Calculated properties

At the r2SCAN meta-GGA level, Pt₄Zn₅Ga₃ (P-43m, cubic) shows a formation energy of -0.5 eV per atom.

At the PBE0 level, Hg₂GeF₆ (C2/m, monoclinic) shows a formation energy of -2.0 eV per atom.

According to r²SCAN+U, rutile-type CoF₂ has a formation energy of -2.4 eV per atom. In experiments on it, the formation enthalpy is -672.7 kJ/mol, or -2.324 eV/atom (powder, 298.15 K, solid-state emf).

According to r²SCAN+rVV10, AgGaP₂S₆ (P-31c, trigonal) has a formation energy of -0.4 eV per atom.

According to r2SCAN meta-GGA, Al₉O₃N₇ (R3m, rhombohedral) has a formation energy of -2.0 eV per atom.

At the r²SCAN+U level, VCl₃ (P-1, triclinic) shows a formation energy of -1.5 eV per atom. When VCl3 (R-3) is measured, the formation enthalpy is -580.8 kJ/mol (298 K, standard value quoted from the CRC Handbook).

According to r²SCAN+U, CoCrO4 (Cmmm) has a formation energy of -1.5 eV per atom.

At the r2SCAN meta-GGA level, Na₆MnS₄ (P6₃mc, hexagonal) shows a formation energy of -1.3 eV per atom.

According to r²SCAN+rVV10, Hf7O8N4 (P1) has a formation energy of -3.1 eV per atom.

At the r²SCAN+rVV10 level, TlAlTe₂ (P2₁/c, monoclinic) shows a formation energy of -0.5 eV per atom.

At the r²SCAN+U+rVV10 level, MnRuBr₅ (C2/m, monoclinic) shows a formation energy of -0.8 eV per atom.

At the r2SCAN meta-GGA level, Gd3ONSe2 (C2/m) shows a formation energy of -2.5 eV per atom.